Relaxed structures from a DFT study of Au on Si's site in Si2CN4 (Aea2)

They can include metastable forms and reference structures, such as a clean host or a free molecule. Learned potentials proposed many of the starting structures, and made any amorphous part.

A periodic cell (AuC12N48Si23, charge -2, atomic moments summing to 0.7 μB), relaxed in r2SCAN with forces of up to 0.20 eV/Å left:
84
Lattice="10.9346 0 0 5.4673 -6.963 -7.2743 5.4673 6.963 -7.2743" pbc="T T T"
C 16.326 0.079 -14.333
N 19.302 -1.203 -11.883
N 13.734 -1.09 -11.859
C 19.11 -0.014 -11.916
N 18.906 1.173 -11.884
C 13.604 0.111 -11.795
N 13.473 1.3 -11.639
Si 7.647 -4.213 -9.762
Si 13.127 -4.097 -9.7
Si 15.905 -2.903 -9.69
Si 10.355 -2.814 -9.714
Si 16.906 2.764 -9.701
Si 11.433 2.87 -9.684
Si 8.669 4.129 -9.676
Si 14.206 4.179 -9.642
N 10.692 -1.158 -9.524
C 10.877 0.034 -9.508
N 16.535 1.133 -9.466
C 16.43 -0.074 -9.435
N 11.055 1.229 -9.444
N 16.326 -1.271 -9.346
N 17.022 -4.035 -9.231
N 8.859 -3.221 -8.964
N 14.346 -3.156 -8.959
N 11.611 -3.724 -8.95
N 7.483 3.116 -8.932
N 12.947 3.222 -8.927
N 15.709 3.731 -8.923
N 10.196 3.809 -8.925
N 6.767 -6.423 -7.269
Si 11.438 -4.07 -7.269
Si 8.709 -2.818 -7.285
Si 14.179 -2.787 -7.281
Si 13.065 2.835 -7.257
Si 10.345 4.211 -7.264
N 8.389 -1.14 -7.201
Si 7.668 2.807 -7.248
Si 15.861 4.064 -7.246
N 13.582 -1.196 -7.137
C 8.281 0.046 -7.081
C 13.496 0.003 -7.087
C 6.016 6.578 -7.072
N 10.982 -5.686 -7.02
Au 5.713 -4.688 -7.047
N 13.385 1.202 -6.988
N 10.746 5.84 -7.043
N 8.199 1.246 -6.913
N 5.274 5.632 -6.805
N 12.969 -3.796 -6.533
N 10.281 -3.042 -6.529
N 15.641 -2.986 -6.482
N 6.125 3.047 -6.52
N 11.563 3.247 -6.52
N 14.331 3.742 -6.541
N 8.812 3.893 -6.532
N 7.633 -3.704 -6.413
Si 13.108 -4.149 -4.857
Si 14.2 4.131 -4.881
Si 7.66 -4.04 -4.81
Si 4.875 -2.772 -4.829
Si 10.397 -2.756 -4.828
Si 6.012 2.802 -4.825
Si 11.419 2.892 -4.828
Si 8.692 4.263 -4.849
N 10.965 1.26 -4.658
C 10.905 0.059 -4.61
N 10.839 -1.147 -4.512
C 5.416 0.021 -4.473
N 5.753 1.179 -4.467
N 5.082 -1.132 -4.404
N 12.987 3.174 -4.177
N 11.59 -3.789 -4.099
N 3.382 -3.227 -4.059
N 7.509 3.247 -4.098
N 4.767 3.759 -4.113
N 10.213 3.916 -4.141
N 6.139 -3.662 -4.05
N 8.895 -3.08 -4.037
N 2.82 1.158 -2.479
C 2.779 -0.032 -2.303
N 7.986 1.217 -2.184
N 2.762 -1.232 -2.122
C 8.209 0.034 -2.131
N 8.421 -1.152 -2.023

A periodic cell (AuC24N96Si47, atomic moments summing to 0.8 μB), relaxed in r2SCAN:
168
Lattice="0 -13.9259 0 0 0 -14.5487 10.9346 -6.963 -7.2743" pbc="T T T"
N 10.838 -8.234 -21.522
N 10.193 -17.083 -21.088
C 10.849 -7.125 -21.035
N 10.9 -19.943 -20.513
Si 7.635 -18.114 -19.405
Si 10.406 -16.818 -19.409
Si 8.747 -9.814 -19.402
C 10.91 -13.983 -19.166
N 8.407 -8.182 -19.155
C 8.147 -7.004 -19.159
N 10.702 -15.169 -19.147
N 7.869 -5.833 -19.106
N 8.892 -17.198 -18.653
N 10.259 -10.183 -18.658
N 7.523 -10.765 -18.648
Si 8.725 -16.777 -16.995
Si 7.684 -11.121 -16.972
Si 4.958 -9.763 -16.977
Si 10.415 -9.788 -16.988
Si 5.965 -4.115 -16.983
N 8.341 -15.143 -16.775
C 8.193 -13.947 -16.767
N 10.778 -8.159 -16.752
N 8.04 -12.751 -16.704
N 5.294 -8.13 -16.683
C 5.42 -6.929 -16.727
N 5.533 -5.728 -16.708
N 7.491 -17.72 -16.239
N 10.243 -17.112 -16.239
N 6.177 -10.729 -16.224
N 3.462 -10.185 -16.234
N 8.904 -10.151 -16.232
N 4.776 -3.097 -16.237
Au 0.375 -11.608 -14.688
Si 7.646 -18.068 -14.566
Si 10.389 -16.735 -14.567
Si 3.282 -9.804 -14.56
Si 8.742 -9.773 -14.561
Si 2.215 -4.162 -14.575
Si 4.917 -16.712 -14.548
Si 6.02 -11.086 -14.546
C 2.709 -6.999 -14.386
N 2.626 -5.795 -14.402
N 5.243 -15.082 -14.25
N 10.728 -15.098 -14.318
C 5.435 -13.893 -14.291
C 10.907 -13.907 -14.321
N 5.619 -12.701 -14.272
N 2.791 -8.204 -14.32
N 8.342 -8.154 -14.308
C 8.173 -6.961 -14.328
N 7.995 -5.77 -14.288
N 6.138 -17.683 -13.816
N 8.873 -17.107 -13.83
N 2.299 -10.947 -13.764
N 7.536 -10.746 -13.796
N 4.822 -10.083 -13.804
N 10.256 -10.106 -13.804
N 0.691 -3.872 -13.811
N 3.41 -3.189 -13.803
Si 8.699 -16.718 -12.165
Si 2.256 -11.154 -12.071
Si 7.687 -11.087 -12.116
Si 4.948 -9.753 -12.112
Si 10.403 -9.728 -12.132
Si 0.537 -4.206 -12.127
Si 5.978 -4.116 -12.14
Si 3.24 -2.821 -12.131
N 8.243 -15.104 -11.959
C 10.895 -20.825 -11.885
N 2.815 -15.133 -11.881
C 8.164 -13.903 -11.914
N 10.773 -8.099 -11.876
C 5.459 -6.933 -11.889
N 5.59 -5.736 -11.867
C 2.74 -13.933 -11.785
N 8.077 -12.703 -11.814
N 5.326 -8.13 -11.848
N 0.175 -5.83 -11.846
N 2.67 -12.739 -11.62
N 7.499 -17.701 -11.398
N 10.224 -17.002 -11.41
N 0.73 -10.741 -11.371
N 6.169 -10.728 -11.375
N 3.447 -10.12 -11.351
N 8.892 -10.097 -11.376
N 2.048 -3.821 -11.382
N 4.765 -3.147 -11.388
Si 7.644 -18.062 -9.724
Si 4.92 -16.729 -9.711
Si 10.322 -16.614 -9.728
Si 0.545 -11.108 -9.702
Si 6.008 -11.1 -9.702
Si 3.278 -9.771 -9.68
Si 8.729 -9.761 -9.694
Si 2.203 -4.147 -9.699
N 10.451 -14.947 -9.517
C 0.007 -13.926 -9.485
C 5.466 -13.914 -9.466
C 10.828 -13.807 -9.487
C 8.178 -6.953 -9.46
N 5.292 -15.106 -9.44
N 0.171 -12.734 -9.424
N 5.642 -12.723 -9.428
N 2.911 -8.148 -9.395
N 8.32 -8.149 -9.409
C 2.749 -6.955 -9.432
N 2.589 -5.761 -9.403
N 8.035 -5.757 -9.445
N 6.127 -17.713 -8.971
N 8.842 -17.09 -8.971
N 7.526 -10.754 -8.952
N 0.691 -3.786 -8.95
N 3.406 -3.155 -8.961
N 2.051 -10.736 -8.937
N 4.797 -10.134 -8.94
N 10.247 -10.106 -8.949
Si 8.682 -16.777 -7.288
Si 2.196 -11.087 -7.26
Si 7.669 -11.135 -7.28
Si 4.948 -9.785 -7.265
Si 10.413 -9.84 -7.261
Si 5.962 -4.154 -7.296
Si 0.529 -4.132 -7.272
Si 3.254 -2.798 -7.285
N 5.531 -5.767 -7.051
N 8.27 -15.165 -6.975
N 2.874 -15.102 -7.014
C 8.16 -13.965 -7.033
C 2.715 -13.907 -7.027
N 8.034 -12.766 -7.03
N 2.554 -12.714 -6.975
N 5.339 -8.169 -6.971
C 5.437 -6.968 -7.042
N 0.144 -5.751 -6.99
N 7.482 -17.774 -6.541
N 6.159 -10.767 -6.525
N 0.681 -10.711 -6.52
N 8.896 -10.19 -6.524
N 3.426 -10.123 -6.521
N 2.047 -3.774 -6.531
N 4.771 -3.157 -6.538
Si 4.93 -16.716 -4.865
Si 2.201 -4.11 -4.851
Si 6.002 -11.095 -4.845
Si 0.508 -11.05 -4.839
Si 3.275 -9.752 -4.85
N 5.309 -15.094 -4.603
C 5.45 -13.899 -4.606
N 0.079 -12.663 -4.557
N 2.869 -8.132 -4.572
C 2.724 -6.933 -4.599
N 2.574 -5.736 -4.565
N 5.582 -12.701 -4.543
N 6.133 -17.686 -4.109
N 2.067 -10.759 -4.116
N 4.801 -10.094 -4.111
N 0.689 -3.729 -4.108
N 3.409 -3.117 -4.108
Si 2.155 -11.029 -2.419
Si 0.547 -4.074 -2.433
Si 3.264 -2.732 -2.436
N 2.893 -14.994 -2.199
C 2.537 -13.851 -2.091
N 0.251 -5.697 -2.125
N 2.143 -12.701 -1.929
N 0.695 -10.479 -1.771
N 2.05 -3.687 -1.678

A periodic cell (AuC12N48Si23, atomic moments summing to 0.8 μB), relaxed in r2SCAN with forces of up to 0.14 eV/Å left:
84
Lattice="10.9346 0 0 5.4673 -6.963 -7.2743 5.4673 6.963 -7.2743" pbc="T T T"
C 16.375 0.037 -14.333
C 10.932 -0.186 -13.816
N 11.018 0.926 -13.312
N 13.676 -1.199 -11.985
N 19.322 -1.201 -11.923
C 19.146 -0.003 -11.921
N 18.952 1.186 -11.863
C 13.672 0 -11.839
N 13.66 1.192 -11.634
Si 13.18 -4.156 -9.752
Si 10.462 -2.811 -9.766
Si 15.832 -2.656 -9.779
Si 8.787 4.238 -9.752
Si 7.646 -4.061 -9.728
Si 11.494 2.837 -9.73
Si 17.001 2.89 -9.749
Si 14.234 4.148 -9.709
N 15.89 -0.981 -9.591
N 10.783 -1.169 -9.503
C 10.921 0.031 -9.503
C 16.335 0.135 -9.536
N 11.042 1.231 -9.434
N 16.763 1.257 -9.424
N 17.147 -3.452 -9.081
N 11.674 -3.77 -9.001
N 8.973 -3.239 -9.009
N 14.374 -3.17 -9.01
N 13.019 3.154 -8.977
N 7.56 3.305 -8.989
N 15.755 3.793 -8.976
N 10.302 3.881 -9
Au 5.908 -4.659 -7.493
Si 11.495 -4.125 -7.322
Si 8.786 -2.827 -7.338
Si 14.229 -2.848 -7.329
Si 7.724 2.806 -7.346
Si 13.149 2.788 -7.302
Si 15.915 4.063 -7.293
Si 10.435 4.178 -7.305
C 8.224 -0.023 -7.181
N 8.165 1.183 -7.182
N 11.023 -5.725 -7.066
N 8.279 -1.229 -7.132
C 13.67 -0.038 -7.057
N 13.846 -1.231 -7.02
N 13.477 1.152 -7.031
N 5.408 5.658 -6.997
N 10.775 5.803 -6.992
N 13.017 -3.824 -6.576
N 15.724 -3.205 -6.574
N 10.326 -3.085 -6.576
N 6.195 3.065 -6.578
N 11.646 3.198 -6.558
N 14.393 3.726 -6.563
N 8.915 3.786 -6.584
N 7.83 -3.966 -6.512
Si 13.186 -4.135 -4.887
Si 5.013 -2.873 -4.912
Si 10.441 -2.759 -4.882
Si 6.044 2.765 -4.891
Si 11.47 2.874 -4.872
Si 14.248 4.134 -4.901
Si 8.728 4.17 -4.921
Si 7.765 -4.189 -4.825
N 5.37 -1.232 -4.689
C 5.51 -0.038 -4.655
N 10.791 -1.127 -4.61
C 10.903 0.073 -4.629
N 5.636 1.16 -4.554
N 11.004 1.276 -4.58
N 7.566 3.134 -4.16
N 13.04 3.135 -4.154
N 4.841 3.786 -4.169
N 10.267 3.912 -4.183
N 6.233 -3.785 -4.126
N 11.677 -3.719 -4.148
N 3.478 -3.156 -4.137
N 8.948 -3.142 -4.108
N 2.934 -1.037 -2.256
C 8.223 -0.007 -2.183
N 8.092 1.192 -2.159
N 8.353 -1.204 -2.137
C 2.524 0.081 -2.099
N 2.082 1.223 -1.912

A periodic cell (AuC24N96Si47, atomic moments summing to 0.8 μB), relaxed in r2SCAN:
168
Lattice="0 -13.9259 0 0 0 -14.5487 10.9346 -6.963 -7.2743" pbc="T T T"
N 10.843 -8.262 -21.539
N 10.202 -17.138 -21.091
C 10.876 -7.148 -21.063
Si 7.639 -18.115 -19.403
Si 10.418 -16.837 -19.419
Si 8.753 -9.82 -19.405
N 10.73 -15.185 -19.184
C 10.929 -13.998 -19.176
N 8.424 -8.181 -19.179
C 8.156 -7.005 -19.167
N 7.871 -5.835 -19.1
N 8.899 -17.196 -18.658
N 10.264 -10.194 -18.66
N 7.522 -10.757 -18.643
Si 8.732 -16.768 -17.001
Si 7.686 -11.11 -16.966
Si 10.421 -9.79 -16.993
Si 4.96 -9.742 -16.976
Si 5.963 -4.091 -16.981
N 8.36 -15.13 -16.791
C 8.196 -13.936 -16.769
N 10.788 -8.159 -16.768
N 8.027 -12.742 -16.693
N 5.28 -8.104 -16.687
C 5.409 -6.903 -16.723
N 5.521 -5.702 -16.695
N 7.491 -17.701 -16.242
N 10.246 -17.11 -16.239
N 6.182 -10.702 -16.222
N 3.468 -10.178 -16.231
N 8.912 -10.144 -16.23
N 4.776 -3.061 -16.239
Au 0.395 -11.618 -14.726
Si 7.646 -18.056 -14.57
Si 10.394 -16.729 -14.568
Si 3.289 -9.785 -14.556
Si 8.748 -9.763 -14.559
Si 2.226 -4.146 -14.572
Si 4.919 -16.686 -14.545
Si 6.022 -11.064 -14.546
C 2.733 -6.976 -14.396
N 2.667 -5.772 -14.409
N 10.733 -15.092 -14.321
C 5.434 -13.869 -14.286
C 10.914 -13.901 -14.319
N 5.61 -12.677 -14.273
N 2.8 -8.181 -14.332
N 8.355 -8.141 -14.312
C 8.173 -6.95 -14.333
N 7.983 -5.761 -14.295
N 5.249 -15.06 -14.237
N 6.138 -17.665 -13.82
N 8.877 -17.103 -13.832
N 2.312 -10.923 -13.756
N 7.539 -10.732 -13.796
N 4.829 -10.056 -13.8
N 10.264 -10.099 -13.803
N 0.697 -3.89 -13.809
N 3.412 -3.163 -13.8
N 0.015 -13.001 -13.279
Si 8.696 -16.712 -12.169
Si 2.265 -11.147 -12.068
Si 7.691 -11.08 -12.117
Si 4.951 -9.739 -12.105
Si 10.408 -9.727 -12.129
Si 0.545 -4.22 -12.123
Si 5.978 -4.106 -12.146
Si 3.239 -2.812 -12.125
N 8.232 -15.101 -11.968
C 10.899 -20.823 -11.88
N 2.807 -15.129 -11.861
C 8.159 -13.899 -11.92
N 10.782 -8.098 -11.868
C 5.458 -6.922 -11.884
N 5.579 -5.724 -11.882
C 2.747 -13.927 -11.776
N 8.078 -12.699 -11.819
N 5.334 -8.119 -11.823
N 0.185 -5.843 -11.83
N 2.693 -12.73 -11.62
N 7.5 -17.7 -11.402
N 10.223 -16.995 -11.414
N 0.735 -10.755 -11.367
N 6.172 -10.72 -11.376
N 8.898 -10.096 -11.372
N 2.055 -3.824 -11.379
N 4.769 -3.135 -11.389
N 3.451 -10.109 -11.344
Si 7.643 -18.071 -9.728
Si 4.926 -16.725 -9.71
Si 10.31 -16.597 -9.734
Si 0.549 -11.11 -9.697
Si 6.008 -11.099 -9.704
Si 3.282 -9.767 -9.674
Si 8.734 -9.774 -9.687
Si 2.209 -4.146 -9.695
N 10.39 -14.92 -9.54
C 0.015 -13.927 -9.483
C 5.468 -13.914 -9.464
C 10.835 -13.804 -9.496
C 8.185 -6.964 -9.458
N 8.024 -5.77 -9.462
N 5.308 -15.108 -9.424
N 0.178 -12.735 -9.406
N 5.631 -12.721 -9.441
N 8.349 -8.157 -9.39
N 2.915 -8.146 -9.379
C 2.755 -6.952 -9.421
N 2.598 -5.758 -9.395
N 6.128 -17.718 -8.972
N 8.843 -17.103 -8.973
N 3.411 -3.15 -8.961
N 7.524 -10.762 -8.95
N 2.056 -10.734 -8.934
N 4.8 -10.134 -8.935
N 10.248 -10.144 -8.949
N 0.697 -3.782 -8.948
Si 8.696 -16.798 -7.288
Si 7.665 -11.152 -7.279
Si 2.199 -11.08 -7.256
Si 10.415 -9.866 -7.263
Si 4.952 -9.781 -7.262
Si 5.963 -4.153 -7.295
Si 0.537 -4.126 -7.269
Si 3.259 -2.789 -7.286
N 8.312 -15.181 -6.964
N 2.882 -15.092 -7.02
C 8.168 -13.985 -7.032
C 2.721 -13.898 -7.026
N 8.007 -12.79 -7.04
N 2.558 -12.705 -6.966
N 5.344 -8.166 -6.968
C 5.437 -6.965 -7.038
N 5.525 -5.763 -7.045
N 0.153 -5.745 -6.982
N 7.483 -17.776 -6.539
N 6.16 -10.767 -6.522
N 0.684 -10.704 -6.514
N 8.9 -10.218 -6.522
N 3.428 -10.116 -6.517
N 2.054 -3.763 -6.528
N 4.775 -3.15 -6.539
Si 4.937 -16.702 -4.868
Si 6.001 -11.084 -4.84
Si 0.508 -11.046 -4.834
Si 3.275 -9.741 -4.847
Si 2.215 -4.096 -4.849
N 5.328 -15.081 -4.61
C 5.452 -13.884 -4.603
N 0.08 -12.66 -4.553
N 2.855 -8.122 -4.572
C 2.735 -6.919 -4.6
N 2.611 -5.719 -4.566
N 5.566 -12.685 -4.528
N 6.136 -17.677 -4.109
N 2.071 -10.757 -4.113
N 4.803 -10.076 -4.109
N 0.698 -3.73 -4.107
N 3.411 -3.085 -4.104
Si 2.146 -11 -2.413
Si 0.567 -4.083 -2.433
Si 3.261 -2.697 -2.433
N 2.868 -14.951 -2.19
C 2.485 -13.821 -2.051
N 0.331 -5.719 -2.125
N 2.067 -12.673 -1.871
N 0.701 -10.419 -1.766
N 2.058 -3.66 -1.672

A periodic cell (AuC12N48Si23, charge +3, net moment 2 μB), relaxed in HSE06 with forces of up to 0.38 eV/Å left:
84
Lattice="10.9346 0 0 5.4673 -6.963 -7.2743 5.4673 6.963 -7.2743" pbc="T T T"
C 16.397 0.07 -14.344
N 18.921 1.261 -11.971
C 19.145 0.088 -11.925
N 13.729 -1.244 -11.845
N 19.397 -1.085 -11.827
Si 13.163 2.558 -11.635
C 13.625 -0.126 -11.47
N 11.553 3.01 -11.375
N 13.507 1.026 -11.093
Si 7.687 -4.143 -9.753
Si 10.385 -2.893 -9.781
Si 16.899 2.832 -9.773
Si 13.131 -4.156 -9.723
Si 15.8 -2.758 -9.732
Si 11.368 2.777 -9.656
Si 8.698 4.167 -9.745
Si 14.139 4.174 -9.695
C 16.483 -0.013 -9.501
N 16.633 1.171 -9.54
N 16.342 -1.211 -9.424
N 10.986 1.065 -9.335
C 10.703 -0.057 -9.132
N 17.021 -3.862 -9.005
N 11.603 -3.784 -8.999
N 8.864 -3.175 -8.991
N 14.299 -3.106 -8.996
N 7.453 3.239 -8.993
N 12.911 3.159 -8.981
N 15.646 3.737 -8.983
N 10.382 -1.259 -8.914
N 10.181 3.755 -8.949
Si 9.268 -2.126 -7.692
Au 16.168 -4.981 -7.269
Si 11.452 -4.087 -7.299
Si 14.189 -2.724 -7.303
Si 7.625 2.909 -7.322
Si 13.103 2.871 -7.274
Si 15.818 4.094 -7.333
Si 10.371 4.211 -7.291
N 16.21 5.845 -7.31
N 13.846 -1.092 -7.078
N 10.753 5.85 -7.112
N 11.058 -5.697 -6.972
N 8.148 -1.136 -6.981
C 8.04 0.083 -7.022
C 13.676 0.091 -7.043
N 7.937 1.261 -7.023
N 13.498 1.275 -6.965
N 8.385 -5.732 -6.917
N 12.95 -3.686 -6.578
N 15.678 -3.147 -6.558
N 10.225 -3.035 -6.601
N 8.851 3.84 -6.554
N 14.313 3.901 -6.561
N 6.125 3.248 -6.542
N 11.588 3.247 -6.543
N 8.004 -4.993 -6.211
Si 13.106 -4.058 -4.91
Si 4.951 -2.838 -4.898
Si 10.329 -2.743 -4.893
Si 5.964 2.773 -4.888
Si 11.454 2.857 -4.874
Si 8.69 4.084 -4.87
Si 14.175 4.248 -4.873
N 5.522 1.161 -4.668
N 5.438 -1.245 -4.568
N 10.534 -1.103 -4.583
C 5.479 -0.045 -4.643
C 10.846 0.058 -4.615
N 11.139 1.22 -4.601
N 11.573 -3.706 -4.163
N 4.79 3.845 -4.166
N 3.421 -3.15 -4.131
N 8.833 -3.211 -4.106
N 7.487 3.104 -4.137
N 12.959 3.272 -4.123
N 10.209 3.798 -4.117
C 2.721 0.01 -2.297
N 2.501 1.191 -2.323
N 2.933 -1.158 -2.189
N 8.299 -1.183 -2.164
C 8.173 0.01 -2.171
N 8.068 1.203 -2.105
C 10.833 0.028 -0.155

A periodic cell (AuC12N48Si23, charge +2, net moment 1 μB), relaxed in HSE06 with forces of up to 0.21 eV/Å left:
84
Lattice="10.9346 0 0 5.4673 -6.963 -7.2743 5.4673 6.963 -7.2743" pbc="T T T"
C 16.398 0.069 -14.343
N 13.707 -1.233 -11.87
C 19.143 0.082 -11.916
N 18.896 1.252 -11.941
N 19.418 -1.086 -11.84
Si 13.156 2.565 -11.642
C 13.607 -0.12 -11.483
N 11.554 3.022 -11.363
N 13.488 1.031 -11.1
Si 10.378 -2.908 -9.775
Si 16.888 2.813 -9.771
Si 7.624 -4.14 -9.716
Si 13.145 -4.143 -9.717
Si 15.871 -2.839 -9.699
Si 8.686 4.179 -9.738
Si 14.138 4.173 -9.693
Si 11.361 2.783 -9.647
N 16.29 -1.205 -9.475
C 16.429 -0.016 -9.524
N 16.572 1.179 -9.534
N 10.981 1.071 -9.334
N 17.016 -3.932 -9.073
C 10.705 -0.055 -9.129
N 11.61 -3.78 -8.996
N 8.867 -3.164 -8.996
N 14.316 -3.119 -8.989
N 7.45 3.226 -8.995
N 12.908 3.161 -8.977
N 15.649 3.751 -8.986
N 10.395 -1.255 -8.909
N 10.174 3.76 -8.943
Si 9.262 -2.133 -7.699
Au 16.182 -4.972 -7.28
Si 11.455 -4.086 -7.297
Si 14.197 -2.737 -7.304
Si 7.625 2.917 -7.323
Si 13.101 2.866 -7.271
Si 15.816 4.103 -7.334
Si 10.373 4.206 -7.285
N 16.211 5.846 -7.3
N 13.823 -1.103 -7.075
N 10.759 5.849 -7.112
N 11.056 -5.698 -6.971
N 8.165 -1.125 -6.97
C 8.047 0.091 -7.013
C 13.676 0.083 -7.047
N 7.936 1.269 -7.011
N 13.517 1.272 -6.975
N 8.386 -5.729 -6.91
N 12.95 -3.694 -6.567
N 10.229 -3.03 -6.6
N 8.851 3.844 -6.551
N 14.315 3.891 -6.557
N 15.675 -3.144 -6.544
N 11.591 3.243 -6.539
N 6.126 3.257 -6.544
N 7.993 -4.979 -6.217
Si 13.099 -4.066 -4.899
Si 4.936 -2.84 -4.891
Si 10.329 -2.739 -4.89
Si 5.976 2.784 -4.889
Si 11.459 2.866 -4.855
Si 8.706 4.095 -4.861
Si 14.176 4.236 -4.864
N 5.545 1.165 -4.691
N 5.412 -1.236 -4.558
N 10.524 -1.104 -4.567
C 5.476 -0.039 -4.648
C 10.844 0.057 -4.626
N 11.144 1.213 -4.649
N 11.567 -3.703 -4.16
N 4.799 3.843 -4.164
N 3.41 -3.156 -4.121
N 8.831 -3.211 -4.106
N 7.493 3.116 -4.133
N 12.968 3.272 -4.12
N 10.214 3.808 -4.128
C 2.783 0.029 -2.297
N 2.693 1.222 -2.338
N 2.886 -1.161 -2.178
N 8.284 -1.186 -2.165
C 8.162 0.008 -2.182
N 8.049 1.198 -2.129
C 10.85 0.029 -0.15

A periodic cell (AuC12N48Si23, charge +1), relaxed in HSE06 with forces of up to 0.57 eV/Å left:
84
Lattice="10.9346 0 0 5.4673 -6.963 -7.2743 5.4673 6.963 -7.2743" pbc="T T T"
C 21.709 -0.011 -14.431
C 16.392 0.076 -14.343
N 13.698 -1.231 -11.876
N 19.426 -1.096 -11.876
C 19.13 0.07 -11.92
N 18.846 1.232 -11.905
Si 13.136 2.582 -11.667
C 13.598 -0.111 -11.511
N 11.551 3.049 -11.348
N 13.478 1.044 -11.142
Si 10.397 -2.907 -9.791
Si 16.889 2.822 -9.766
Si 7.601 -4.109 -9.732
Si 13.168 -4.137 -9.718
Si 15.919 -2.861 -9.689
Si 8.68 4.201 -9.732
Si 14.143 4.172 -9.693
Si 11.366 2.803 -9.645
N 16.23 -1.179 -9.504
C 16.398 0.001 -9.532
N 16.562 1.199 -9.52
N 10.982 1.087 -9.339
N 17.058 -3.878 -9.066
C 10.718 -0.043 -9.14
N 11.629 -3.773 -9
N 8.889 -3.156 -9.022
N 14.341 -3.134 -8.993
N 7.453 3.236 -8.993
N 12.916 3.156 -8.976
N 15.656 3.77 -8.988
N 10.419 -1.246 -8.925
N 10.173 3.773 -8.939
Si 9.28 -2.136 -7.722
Si 11.47 -4.079 -7.301
Si 14.239 -2.77 -7.301
Si 13.098 2.842 -7.272
Si 7.631 2.907 -7.329
Si 15.828 4.09 -7.325
Si 10.374 4.21 -7.281
N 16.204 5.789 -7.151
Au 16.124 -5.097 -7.148
N 13.802 -1.133 -7.102
C 13.651 0.049 -7.067
N 10.749 5.855 -7.098
N 11.059 -5.692 -6.985
N 8.371 -5.645 -6.953
N 8.182 -1.133 -6.989
C 8.077 0.085 -7.036
N 13.477 1.239 -6.993
N 7.986 1.263 -7.036
N 12.962 -3.708 -6.565
N 10.236 -3.029 -6.608
N 6.128 3.201 -6.555
N 8.846 3.851 -6.559
N 14.322 3.851 -6.572
N 15.689 -3.132 -6.523
N 11.589 3.239 -6.546
N 7.936 -4.933 -6.253
Si 13.1 -4.078 -4.896
Si 4.916 -2.84 -4.893
Si 10.331 -2.736 -4.896
Si 5.994 2.774 -4.891
Si 11.467 2.882 -4.852
Si 8.716 4.1 -4.866
Si 14.196 4.221 -4.889
N 5.559 1.163 -4.658
N 11.133 1.223 -4.658
N 10.522 -1.098 -4.58
C 5.467 -0.04 -4.611
C 10.841 0.066 -4.634
N 5.38 -1.233 -4.514
N 11.566 -3.699 -4.159
N 13 3.254 -4.163
N 4.826 3.855 -4.182
N 3.4 -3.167 -4.104
N 8.83 -3.211 -4.112
N 7.511 3.113 -4.137
N 10.222 3.833 -4.138
N 2.707 1.24 -2.39
C 2.787 0.052 -2.318
N 8.276 -1.191 -2.17
N 2.887 -1.142 -2.177
C 8.158 0.005 -2.19
N 8.031 1.192 -2.15

A periodic cell (AuC12N48Si23, net moment 1 μB), relaxed in HSE06 with forces of up to 0.10 eV/Å left:
84
Lattice="10.9346 0 0 5.4673 -6.963 -7.2743 5.4673 6.963 -7.2743" pbc="T T T"
C 16.363 0.012 -14.347
C 10.84 -0.123 -13.74
N 10.826 0.99 -13.242
N 13.76 -1.189 -11.999
N 19.38 -1.172 -11.884
C 19.098 -0.005 -11.891
C 13.677 -0.004 -11.84
N 18.796 1.153 -11.848
N 13.59 1.178 -11.633
Si 7.691 -4.118 -9.737
Si 13.175 -4.13 -9.724
Si 10.448 -2.81 -9.734
Si 15.872 -2.723 -9.733
Si 11.499 2.831 -9.721
Si 16.945 2.887 -9.723
Si 8.752 4.145 -9.721
Si 14.222 4.179 -9.702
N 10.784 -1.171 -9.49
N 16.137 -1.078 -9.496
C 10.954 0.017 -9.502
C 16.336 0.101 -9.503
N 11.117 1.204 -9.454
N 16.516 1.284 -9.457
N 17.139 -3.643 -9.064
N 11.662 -3.771 -8.975
N 8.947 -3.21 -8.986
N 14.371 -3.142 -8.982
N 7.532 3.191 -8.965
N 13.013 3.189 -8.961
N 10.273 3.802 -8.977
N 15.751 3.869 -8.956
Au 5.866 -4.612 -7.364
Si 11.479 -4.145 -7.303
Si 8.754 -2.857 -7.315
Si 14.174 -2.797 -7.307
Si 7.695 2.765 -7.307
Si 13.163 2.831 -7.286
Si 10.415 4.148 -7.299
Si 15.915 4.127 -7.269
N 11.054 -5.762 -7.071
N 13.71 -1.189 -7.059
C 8.149 -0.076 -7.096
C 13.633 0.009 -7.056
N 8.067 1.12 -7.104
N 8.22 -1.277 -7.039
N 13.538 1.204 -7.003
N 10.725 5.789 -7.028
N 5.408 5.728 -6.926
N 12.994 -3.814 -6.551
N 10.284 -3.137 -6.553
N 6.178 3.105 -6.553
N 8.911 3.733 -6.555
N 7.769 -4.035 -6.528
N 15.681 -3.074 -6.544
N 11.652 3.213 -6.545
N 14.389 3.79 -6.545
Si 13.136 -4.153 -4.865
Si 4.955 -2.842 -4.86
Si 10.416 -2.762 -4.872
Si 6.033 2.785 -4.868
Si 11.48 2.869 -4.865
Si 8.739 4.152 -4.896
Si 14.243 4.156 -4.875
Si 7.737 -4.195 -4.809
N 5.224 -1.193 -4.573
N 10.736 -1.12 -4.644
C 5.463 -0.02 -4.605
C 10.908 0.065 -4.648
N 5.69 1.158 -4.577
N 11.069 1.252 -4.602
N 6.215 -3.748 -4.117
N 11.647 -3.696 -4.116
N 3.453 -3.242 -4.102
N 8.923 -3.151 -4.1
N 7.546 3.168 -4.128
N 13.022 3.181 -4.143
N 4.822 3.774 -4.133
N 10.266 3.868 -4.142
N 2.894 -1.173 -2.232
N 8.331 -1.167 -2.179
C 2.67 0.004 -2.204
C 8.223 0.026 -2.194
N 8.116 1.22 -2.152
N 2.417 1.181 -2.12
